Computed values

Calculations on Heusler Co2TiSi with PBE0 yield a formation enthalpy of -0.7 eV atom⁻¹. Measurements on it find a formation enthalpy of -245.6 kJ/mol (powder, 298 K, high-temperature direct synthesis calorimetry).
Calculations on Cu3N (copper nitride) (Pm-3m, no. 221) with PBEsol yield a cell volume per atom of 13 Å3/atom. In the lab, Cu3N (Pm-3m) shows a volume of 13.87 Å³/atom (diffraction).
With BEEF-vdW, we obtain for siderite (iron carbonate) (R-3c, no. 167) a modulus of elasticity in shear (isotropic) of 36.0 GPa, an orientation-averaged Young's modulus of 96.0 GPa, an isotropic Poisson's ratio of 0.334, a second-order elastic constant C11 of 177 GPa, a second-order elastic constant C12 of 96.1 GPa and a second-order elastic constant C13 of 58.9 GPa. In experiments on it, the shear modulus is 51 GPa (siderite), the Poisson's ratio is 0.32 (siderite, isotropic polycrystal average), the C11 is 229 GPa (by Brillouin spectroscopy), the C12 is 112 GPa (by Brillouin spectroscopy) and the C13 is 75 GPa (by Brillouin spectroscopy). In experiments on FeCO3 (siderite, R-3c), the Young's modulus is 125 GPa (film, 298 K, average, polycrystalline corrosion scale grown on carbon steel, Vickers micro-indentation).
Calculations on rock salt strontium selenide (Fm-3m, no. 225) with LDA yield a highest phonon frequency as q → 0 including the nonanalytic term of 204 cm^-1 and an ωLO(q → 0) of 204 cm^-1. In experiments on it, the zone-centre LO phonon is 201 cm⁻¹.
Calculations on cubic titanium tetrabromide with optB88-vdW yield a cell length a of 11.117 angstrom. In experiments on it, a = 11.27 Å (D1_1 (SnI4 type), diffraction).
Calculations on phenakite-type FLiBe with r2SCAN yield a cell length a of 13.278 angstrom and a c-axis lattice parameter of 8.876 angstrom. When Li2BeF4 (R-3) is measured, a = 13.19, c = 8.87 Å (H1_3 type).
Calculations on Sr2Si5N8 (Pmn21) with r2SCAN+rVV10 yield a cohesive energy of 5.88 eV atom⁻¹.
Calculations on CaTa4O11 (P6322) with r2SCAN+D3 yield a static dielectric constant ε0 of 36. In experiments on CaTa4O11 (P6322), the static permittivity is 52.3 (along c, LCR meter).
Calculations on EuCdGeS4 (Ama2, no. 40) with rVV10 yield a Eu spin magnetic moment ms of 6.71 Bohr magnetons.
With HSE06, we obtain for LiN3 (lithium azide) (C2/m, no. 12) a theoretical smallest valence-to-conduction band separation at the same k-point of 5.60 eV.
With optB86b-vdW, we obtain for MnIrSn (F-43m) a Mn spin magnetic moment ms of 3.47 Bohr magnetons.
With PBE0, we obtain for K3YF6 (P21/c) a cell volume per atom of 19 Å3/atom.
With vdW-DF2, we obtain for auricupride (Cu3Au) a cell volume per atom of 15 Å3/atom. Measurements on it find a volume of 13.08 Å³/atom (diffraction).
Calculations on wolframite-type zinc tungstate (on the r2SCAN structure) with an optimally tuned hybrid with spin-orbit coupling yield a theoretical energy gap of 4.8 eV.
With r2SCAN, we obtain for beta-selenium tetrachloride a theoretical smallest valence-to-conduction band separation at the same k-point of 3.29 eV.
Calculations on rhombohedral BiFeO3 (R3c) with BLYP (remark: in its own antiferromagnetic order) yield a net spin moment of 0.0 μ_B/atom. In the lab, BiFeO3 (perovskite) shows a saturation moment per atom of 0.01 μB (in a saturating field, 5 K, weak ferromagnetism of canted antiferromagnet, epitaxial film, SQUID magnetometry).